LDA run on PbHgSSe [R3m] finished: calculated band gap = 0.40 eV
optB88-vdW run on InNbO4 [P-4m2] finished: volume = 11.6 Å³/atom [measured: InNbO4 (P2/c): volume 11.96 Å³/atom (diffraction)]
PBEsol run on Pb₃Ge₅ [P3m1], cell parameters taken from Sn₃Ge₅ finished: mean distance to the nearest neighbour = 2.558 Å, mean distance from the Pb site to its 4 nearest neighbours = 2.751 Å
LDA run on ZrS₂, nanosheet, -0.75% in-plane biaxial strain finished: ionization potential = 6.43 eV
PET-OMat-S (machine-learned potential) run on TiMo2N3 [P-6m2] finished: bulk modulus = 310 GPa
PBEsol run on SnGe₃Si₂N₈ [Pm] finished: lattice constant a = 7.908 Å, lattice constant b = 3.073 Å, lattice constant c = 8.036 Å, density = 4.895 g/cm³, mean distance to the nearest neighbour = 1.799 Å, β of the conventional cell = 118.7 °
PBE+D3(BJ) run on BrF₃ [Cmc2₁], +1% biaxial strain parallel to (001) finished: hole mass (harmonic mean over directions) = 2.128 m_e
optB88-vdW run on InB₅N₅Sb [P3m1] finished: density of states within about 0.4 eV of the Fermi level = 0.189 states/eV per atom
PBEsol run on RhMnLiO₄ [Imma], uniaxial strain ∥ [100]: -2% (remark: doubtful: the gap is so narrow that the bands may be inverted) finished: hole mass (harmonic mean over directions) = 1.296 m_e
PET-OMat-S (machine-learned potential) run on Nb₃Zr₂N₅ [I4/mmm] finished: volume = 11.5 Å³/atom
PBE0 run on GeSi3 [P3m1], +2.4% biaxial strain in the (0001) plane, other dimensions held (remark: doubtful: the step to a band edge, which was taken from another method's bands, may not hold here) finished: calculated smallest direct gap = 1.664 eV
PBE run on SnSi₅C₆ [P3m1] finished: calculated smallest direct gap = 2.427 eV
HSE06@PBE run on GaTe, nanosheet finished: calculated band gap = 2.08 eV
HSE03 run on TiHf₂SiO₈ [I4̄m2], uniaxial strain ∥ [110]: +2.4% finished: calculated band gap = 5.26 eV
PBE run on Ru₂CaSrO₆ [I4̄2m], +1% (001) biaxial strain, out-of-plane dimension fixed finished: magnetic moment = 0.39 μB/atom
r2SCAN run on cubic perovskite BaMoO3 [Pm-3m], +3% biaxial strain in the (110) plane, other dimensions held finished: density of states within about 0.2 eV of the Fermi level = 0.421 states/eV per atom, energy relative to the unstrained cell = 29.03 meV/atom, mean in-plane stress, positive in tension = 11.38 GPa